- RbAgO (I4/mmm): PW91 computed band-gap energy 1.45 eV
- Ta2MoHg (Fm-3m), at 4 GPa: DFT (r2SCAN) (remark: doubtful) DOS at the Fermi level 0.163 states/eV per atom, average vF 2.358 10⁵ m/s
- GdAgMnO₄ (P4/nmm): PBE+U a-axis lattice constant 3.701 Å, cell length c 12.93 Å
- K₂TeCl₆ (Fm3̄m): HSE06@PBE computed smallest direct gap 3.419 eV
- Pd: SCAN atomic volume 14.8 Å³/atom [experiment: volume 14.71 Å³/atom (diffraction)]
- NbSTe (F4̄3m): DFT (PBE) mass density 5.551 g/cc, nearest-neighbor distance averaged over all atoms 2.596 Å, a-axis lattice constant 10.65 Å, mean distance d_avg of the 3 nearest atoms from the Nb site 2.428 Å
- Sb₂Te₃, two-dimensional crystal, +4% uniaxial strain in its plane, at right angles to a shortest lattice vector, other dimensions held: DFT-LDA effective mass of electrons 0.10 m₀
- Ta₃NbN₄O₄ (Cm): DFT (r2SCAN) (remark: doubtful) effective mass of electrons 1.46 m₀
- orthorhombic NiGe, -3% biaxial strain in the (010) plane: DFT (PBE) (remark: doubtful) strain-induced change in total energy 11.78 meV atom⁻¹
- Ru₂GeSi (Pmn2₁): DFT (PBEsol) first-shell Ru bond distance (max.) 2.521 Å
- GaTe, two-dimensional crystal, +1.5% biaxial strain in its plane: SevenNet-l3i5+D3(BJ) (machine-learned potential) strain-induced change in total energy 3.307 meV atom⁻¹, mean normal membrane stress (tension positive) 0.957 N/m
- Nb₂Re₂S₃Se₅ (P3m1): optB86b-vdW (remark: doubtful: it includes the strain energy of another functional's geometry) enthalpy of formation -0.58 eV/atom
- Sn3GeO8 (I-42m), +2.4% biaxial strain in the (001) plane: rigid-ion Morse (force field) strain-induced change in total energy 20.24 meV atom⁻¹, average in-plane stress (tensile positive) 11.61 GPa
- RuIr₄Co₃ (P2), +2.25% shear strain between [001] and [010]: DFT (PBE) (remark: doubtful) strain-induced change in total energy 3.696 meV atom⁻¹, shear stress σs 3.969 GPa
- Ti2WAl9 (P4/mmm): PET-OMat-S (machine-learned potential) (remark: without LO-TO splitting) highest phonon wavenumber at q = 0 (without LO–TO splitting) 337 1/cm
- Hf₂CoPtSi₄ (Pm), +1.5% biaxial strain in the (001) plane: MACE-MPA-0 (machine-learned potential) (remark: doubtful: it relaxed to a cell whose proportions differ from the given one's by over 8%) atomic volume 15.9 Å³/atom
- AlBAs2 (R3m): MS2 atomic volume 18.2 Å³/atom
- GaAl₇As₈ (P4̄m2): GFN1-xTB (tight binding) atomic volume 22.0 Å³/atom
- ZrNiSn half-Heusler: DFT (PBEsol) mass density 7.978 g/cc, nearest-neighbor distance averaged over all atoms 2.628 Å, a-axis lattice constant 6.070 Å, mean distance d_avg of the 4 nearest atoms from the Zr site 2.628 Å [experiment: density 7.81 g/cm³ (MgAgAs type, X-ray density, X-ray powder diffraction), a = 6.099 Å]
- SnPb₂S₃ (I4/mmm), +0.75% uniaxial strain along [001]: DFT (PBE) atomic volume 26.6 Å³/atom
- PbZnSeTe (P3m1): DFT (r2SCAN) (remark: doubtful: it includes the strain energy of another functional's geometry) enthalpy of formation -0.47 eV/atom
- α-Cd₃TeO₆, +1.5% biaxial strain in the (010) plane: DFT (PBEsol) first-shell O bond distance (max.) 1.972 Å, out-of-plane strain ε⊥ for the (010) orientation -1.348 %
- HfTi₂VSi₄ (Pmm2), at 4 GPa: WC DOS near EF (about ±0.2 eV) 0.545 states/eV per atom
- Ru₂GaP (P2₁), -2% uniaxial strain along [001]: DFT (PBEsol) atomic volume 13.4 Å³/atom
- CdIn₂SnSb₄ (Cm), +1.5% biaxial strain in the (001) plane: DFT (PBE) computed band-gap energy 0.00 eV
- Al₂PSb (P3m1), -1% uniaxial strain along [11-20]: CHGNet 0.3.0 (machine-learned potential) atomic volume 24.4 Å³/atom
- PbCd₂S₃ (Imm2): DFT (PBEsol) effective mass of electrons 0.62 m₀
- As2Se3 (C2/m): r2SCAN+D4 atomic volume 24.3 Å³/atom [experiment: volume 23.13 Å³/atom (diffraction)]
- Ga₂Al₂P₃Sb (Pm): GFN1-xTB (tight binding) Debye characteristic temperature from elastic data 354.5 K
- Na6S5O (P31m), -1.5% biaxial strain in the (0001) plane, other dimensions held: BLYP strain-induced change in total energy 2.099 meV atom⁻¹, average in-plane stress (tensile positive) -0.980 GPa
- rock-salt RbCl (Fm3̄m): PBE+D3(BJ) (remark: without LO-TO splitting) highest phonon wavenumber at q = 0 (without LO–TO splitting) 116 1/cm [experiment: RbCl (Fm-3m): highest zone-centre phonon 118 cm⁻¹ (film, far-infrared transmission)]
- In₂GaPAs₂ (Cm): r2SCAN+D4 atomic volume 25.3 Å³/atom